Simulation summary

At the r2SCAN+D3(BJ) level, Sc2Si4O11 [P-1] (+0.8% strain applied along the [100] axis) shows a strain energy of 0.320 meV atom⁻¹ and a uniaxial stress (+ tensile, − compressive) of 1.084 GPa.

At the DFT-PBEsol level, ordered Hf0.5Ti0.5Fe2 [P-3m1] shows a density of states N(E) averaged over approximately EF ± 0.4 eV of 1.105 states/eV per atom, a spin polarisation in the vicinity of the Fermi level of -8.94 %, a G_VRH of 82.33 GPa, an isotropic Young's modulus in the Voigt–Reuss–Hill (VRH) scheme of 209.4 GPa, a c11 of 248.0 GPa and a c12 of 82.86 GPa.

According to DFT-r2SCAN, Nb3WAl2B2 [P3m1] has an average volume per atom of 14.8 Å³ per atom.

At the rev-vdW-DF2 level, sulfur [C2/m] shows an average volume per atom of 21.2 Å³ per atom. When S (Fddd) is measured, the volume is 25.52 Å³/atom (diffraction).

At the r2SCANh level, Mg2Sc2O5 [P63/mmc] (-3% strain applied along the [1-100] axis) shows a calculated smallest direct gap of 4.815 eV.

At the DFT-HSE06 level, Cr3GaHfSe8 [R3m] (120° spin configuration) shows a calculated Eg of 1.02 eV.

According to DFT-r2SCAN, Nb5Mn4Ru [P4/mmm] ((001) in-plane biaxial strain of +1%) has an average volume per atom of 14.7 Å³ per atom.

At the DFT-HSE06 level, MgAt2 [I-42d] shows an elastic Debye temperature θD of 69.75 K.

According to r2SCAN-L, CrNi6Sb [P4/mmm] (remark: doubtful: it includes the strain energy of another functional's geometry) has a formation enthalpy of -0.03 eV/atom.

According to DFT-r2SCAN, C4H12Cl2CoN20 [P4nc] (at 8 gigapascals) has a change in cell volume of -17.58 %.

According to EV93, Bi2GeO5 [Cmc21] (+3% biaxial strain parallel to (001), zero out-of-plane strain) has a calculated smallest direct gap of 2.989 eV. Experimentally, Bi2GeO5 (orthorhombic, Cmc21) has an optical gap of 3.35 eV (powder, nanostructure, from absorption edge near 370 nm, nanosheet microflowers, UV-vis diffuse reflectance).

At the PET-OMat-S (machine-learned potential) level, CaYPd4Si2P2 [P4mm] (+2% strain applied along the [110] axis) shows a strain energy of 1.585 meV atom⁻¹ and a uniaxial stress (+ tensile, − compressive) of 1.387 GPa.

At the SevenNet-l3i5 (machine-learned potential) level, MgY2Ni4Si3 [P-4m2] ((110) in-plane biaxial strain of +1%) shows a strain energy of 1.653 meV atom⁻¹ and a mean in-plane stress σ∥ (positive = tensile) of 1.711 GPa.

According to DFT-HSE06, GaAl4P2As3 [R3m] has a calculated smallest direct gap of 2.480 eV.

At the DFT-r2SCAN level, FePt3Ni12 [P4/mmm] (at 2 gigapascals) shows a lattice parameter a of 3.592 angstrom, a unit-cell edge length c of 14.30 angstrom, a density of 12.11 g/cm^3, an average nearest-neighbor distance of 2.510 angstrom, a shortest Pt–neighbor distance in the first coordination shell of 2.540 angstrom and a longest center-to-vertex distance in the Pt coordination polyhedron of 2.575 angstrom.

At the HLE17 level, CrSCl [P3m1] (at 4 GPa) shows a largest local spin magnetic moment μ_spin of 3.331 μB.

At the DFT-PBEsol level, DyCu2Pb [Fm-3m] shows a density of states N(E) averaged over approximately EF ± 0.2 eV of 2.252 states/eV per atom, a mean carrier speed at the Fermi energy of 1.011 10⁵ m/s, a spin polarisation in the vicinity of the Fermi level of -90.01 % and a largest local spin magnetic moment μ_spin of 4.662 μB.

At the DFT-PBEsol level, Mn2W7 [P-3m1] shows an average volume per atom of 14.7 Å³ per atom.

According to LAK, BaHSI [P63mc] (remark: doubtful) has a harmonic mean of the directional hole effective masses of 4.013 mₑ.

At the optB88-vdW level, CdZn4Se5 [I-4m2] (on the lattice of PbZn4Se5) shows a calculated smallest direct gap of 0.763 eV. When Cd0.2Zn0.8Se (alloy, zincblende, F-43m) is measured, the band gap is 2.37 eV (film, 300 K, spectroscopic ellipsometry).

According to TASK, Sr2As2O2Se3 [C2/m] has a calculated Eg of 1.45 eV.

According to vdW-DF-cx, Ag2HgGeO4 [C2] (remark: doubtful: it includes the strain energy of another functional's geometry) has a ΔE relative to the Fmm2 configuration of -23.32 meV atom⁻¹.

According to PET-MAD-S 1.6+D3(BJ) (machine-learned potential), WSSe [P3m1] (P3m1 configuration, 20% heteroatomic pairs) has an E − E(P3m1 order, 13% unlike pairs) of -2.591 meV atom⁻¹.

According to DFT-PBEsol, MgZn6Te7 [R3m] has an average volume per atom of 28.7 Å³ per atom.

At the DFT-PBEsol level, Ni7AuSn8 [P-3m1] shows an incompressibility of 124 GPa.

According to PET-OMat-S (machine-learned potential), Nb2CoNi2Si4 [P3m1] (remark: without LO-TO splitting) has a highest phonon wavenumber at q = 0 (without LO–TO splitting) of 355 1/cm.

According to r2SCAN-L, L12 Pt3Sn [Pm-3m] (-1% strain applied along the [111] axis) has a density of states N(E) averaged over approximately EF ± 0.2 eV of 0.302 states/eV per atom, a mean carrier speed at the Fermi energy of 2.930 10⁵ m/s, a strain energy of 0.985 meV atom⁻¹ and a uniaxial stress (+ tensile, − compressive) of -1.850 GPa.

According to DFT (LDA), MgTlAlTe4 [I-4] (remark: doubtful: the gap is so narrow that the bands may be crossed or inverted) has a calculated Eg of 0.13 eV.

According to DFT-HSE06, Mg4ZnCdSe6 [C2] has a calculated smallest direct gap of 1.436 eV and a median photon energy hν for optical transitions of 6.085 eV.

According to DFT-r2SCAN, Pb3ZnSnS5 [R3m] has an average volume per atom of 24.7 Å³ per atom.

At the DFT-HSE06 level, SrSi2-type barium disilicide ((001) in-plane biaxial strain of +1.2%) shows a density of 4.191 g/cm^3, an average nearest-neighbor distance of 2.756 angstrom, a shortest Ba–neighbor distance in the first coordination shell of 3.366 angstrom, a longest center-to-vertex distance in the Ba coordination polyhedron of 3.424 angstrom and an ε⊥ (normal to the (001) plane) of -0.922 %. In the lab, unstrained BaSi2 (orthorhombic BaSi2 type, Pnma) shows a density of 3.54 g/cm³.

According to WC, scandium digermanide [C2/m] has a density of states N(E) averaged over approximately EF ± 0.2 eV of 0.336 states/eV per atom.